{"formula": "MgV₂O₃", "sg": "Immm", "xc": "r2SCAN+U", "formation enthalpy [eV atom⁻¹]": -2.43}
{"formula": "CuMnGaS3", "sg": "Cm", "xc": "r2SCAN linear response", "width of the magnon spectrum calculated by linear response [meV]": 25, "Weiss temperature from linear-response exchange parameters [K]": -253, "linear-response magnon speed [km/s]": 14.4}
{"formula": "TaNbN3", "sg": "Pnma", "xc": "DFT (r2SCAN)", "D_calc [g cm⁻³]": 10.51, "decomposition energy ΔE_d (compound minus competing phases) [meV atom⁻¹]": 65, "atomization energy per atom [eV atom⁻¹]": 6.93, "DOS(E_F) [per eV per atom]": 0.25}
{"formula": "K2ReF6", "sg": "P-3m1", "xc": "DFT-PBE", "calculated minimum direct band gap [eV]": 1.85}
{"formula": "AuInO₂", "sg": "R3̄m", "xc": "r2SCAN+rVV10", "mean atomic volume [Å^3/atom]": 14.6}
{"formula": "Ni₃Sb₂S₂", "sg": "R3̄m", "xc": "r2SCAN+rVV10", "calculated band gap [eV]": 0.00}
{"formula": "chromium trisulfide (CrS₃)", "sg": "Im3̄", "xc": "DFT-PBE", "formation enthalpy [eV atom⁻¹]": -0.32}
{"formula": "arsenic (As)", "sg": "I4₁/amd", "experiment": "As (γ, yellow, cubic): formation enthalpy 3.5 kcal/mol, or 0.152 eV/atom (298 K)", "xc": "DFT-PBE", "formation enthalpy [eV atom⁻¹]": 0.23}
{"formula": "Rb5AuP2", "sg": "R-3m", "xc": "r2SCAN+rVV10", "calculated band gap [eV]": 1.28}
{"formula": "RbCrF3", "sg": "I4/mcm", "xc": "a learned potential, on a structure that the potential relaxed and DFT didn't", "volume of the MLFF-optimized structure without DFT optimization [Å^3/atom]": 14.96, "MLFF formation energy E_form of the MLFF-optimised structure without DFT re-optimisation [eV atom⁻¹]": -2.863, "MLP-predicted formation energy with respect to competing phases for a structure relaxed by the MLP only, without DFT [meV atom⁻¹]": 5}
{"formula": "LaRu₄B₄", "sg": "P4₂/n", "experiment": "volume 12.68 Å³/atom (diffraction)", "xc": "DFT (r2SCAN)", "mean atomic volume [Å^3/atom]": 12.7}
{"formula": "Sr₂Bi₂O₃S₂", "sg": "C2", "xc": "DFT (r2SCAN)", "formation enthalpy [eV atom⁻¹]": -1.82}